{"compound": "Ba3 Ga2 O6", "space_group": "#139", "method": "r2SCAN", "mean atomic volume [Å³/atom]": 15}
{"compound": "alpha-Bi2Ti4O11", "measured": "volume = 12.20 Å³/atom (diffraction)", "method": "r2SCAN", "mean atomic volume [Å³/atom]": 12}
{"compound": "As1 Cr7 Cs24 O28", "space_group": "#1", "method": "r2SCAN", "mean atomic volume [Å³/atom]": 24}
{"compound": "B6 Ba2 O13 Zn2", "space_group": "#2", "measured": "volume = 12.04 Å³/atom (300 K, diffraction)", "method": "r2SCAN+rVV10", "mean atomic volume [Å³/atom]": 12}